Q: What does PET-OMAD-S (machine-learned potential) give for K6Cl5I [No. 65]?
A: The formation energy is -1.89 eV/atom.

Q: What does SevenNet-l3i5 (machine-learned potential) give for In3Te2S [No. 164]?
A: The formation energy is -0.33 eV/atom.

Q: What does GGA-PBEsol give for Co2OS [No. 160] (remark: doubtful: it includes the strain energy of another functional's geometry)?
A: The formation energy is -0.29 eV/atom.

Q: What does PET-OMAD-S (machine-learned potential) give for hexagonal lithium zinc antimonide [No. 186]?
A: The formation energy is -0.38 eV/atom.

Q: What does MS2 give for ZrHf3O8 [I-42d] (remark: doubtful: it includes the strain energy of another functional's geometry)?
A: The formation energy is -3.67 eV/atom.

Q: What does GGA-PBEsol give for L10 MnPd [P4/mmm] (remark: not the ground state; doubtful: it includes the strain energy of another functional's geometry)?
A: The formation energy is -0.04 eV/atom.

Task: estimate the PW91 result for Sr2HfSnO6 [No. 83] (remark: doubtful: it includes the strain energy of another functional's geometry).
Answer: formation energy -2.88 eV/atom

Task: estimate the BLYP result for Ta2Ga3 [No. 83].
Answer: formation energy 0.03 eV/atom

Q: What does GGA-PBEsol give for CsNa2CuS2 [No. 99]?
A: The formation energy is -0.53 eV/atom.

Q: What does MACE-MPA-0+D3(BJ) (machine-learned potential) give for PtSSe [No. 156] (12% unlike-species pairs, P3m1 ordering)?
A: The formation energy is -0.40 eV/atom.

Task: estimate the r²SCAN result for Ta4Al3C6 [P63/mmc] (remark: doubtful: it includes the strain energy of another functional's geometry).
Answer: formation energy -0.48 eV/atom

Task: estimate the PET-OMat-S (machine-learned potential) result for Bi2SbSe3 [No. 164].
Answer: formation energy -0.13 eV/atom

Q: What does r²SCAN give for Li3Bi [P63/mmc]?
A: The formation energy is -0.54 eV/atom.
In the lab, Li3Bi (Fm-3m) shows a formation enthalpy of -230 kJ/mol (298 K, thermochemical tables).

Task: estimate the PET-OMAD-S (machine-learned potential) result for Sn6SSe3Te2 [No. 6].
Answer: formation energy -0.39 eV/atom

Task: estimate the BLYP result for orthorhombic perovskite potassium niobate (Pm starting geometry) (remark: doubtful: it includes the strain energy of another functional's geometry).
Answer: formation energy -2.55 eV/atom
In experiments on it, the formation enthalpy is -1336 kJ/mol (orthorhombic perovskite, powder, 298 K, oxide melt solution calorimetry with thermochemical cycle).

Q: What does GGA-PBEsol give for TaVCN [No. 160]?
A: The formation energy is -0.89 eV/atom.